| compound | symmetry | system | theory | remark | ionisation energy [eV] | measured |
|---|---|---|---|---|---|---|
| β-Si₃N₄ (0001) surface | - | 5.9 Å film | LDA | - | 6.6 | - |
| Mg₄PBr₅ (101̄0) surface | P6̄2m | 20.4 Å film | PBE | - | 5.5 | - |
| Sb₂Te₃ | R3̄m | sheet, 3 layers | LDA | - | 4.8 | - |
| wurtzite CdS (112̄0) surface | P6₃mc | 8.3 Å film | PBEsol | - | 6.1 | CdS (P63mc): ionisation energy 7.26 eV (photoemission) |
| BiScSSeTe | - | sheet | PBE | doubtful | 5.5 | - |
| La2YScO6 | Cm | (010) surface, 3.7 Å film | optB88-vdW | - | 4.6 | - |
| ordered AlP₀.₅As₀.₅ (112̄0) surface | P3m1 | 11.8 Å film | PBE | - | 5.6 | - |
| CuIn2PS2 | I-4m2 | (100) surface, 8.0 Å film | HSE06 | - | 5.2 | - |
| ordered Hf₀.₅Ti₀.₅O₂ (110) surface | I4₁md | 4.7 Å film | PBEsol | - | 7.8 | - |
| AgKBr₂ (101̄0) surface | P3̄m1 | 14.7 Å film | PBE+D3 | - | 5.4 | - |
| Cd₂HgS₂Se (112̄0) surface | P3m1 | 8.4 Å film | HSE06+D3(BJ) | - | 6.3 | - |
| ordered NaCl₀.₈Br₀.₂ (112̄0) surface | R3̄m | 8.0 Å film | PBEsol | - | 6.1 | - |